How well do first-principles methods describe Y2Mo3O12 (P-421m)?

### Density
| source | value | notes |
|---|---|---|
| experiment | 4.79 g/cm³ | tetragonal |
| DFT (r2SCAN) | 3.81 g/cm³ | calculated |

### Volume
| source | value | notes |
|---|---|---|
| experiment | 16.54 Å³/atom | 293 K, diffraction |
| DFT (r2SCAN) | 16.86 Å³/atom | calculated |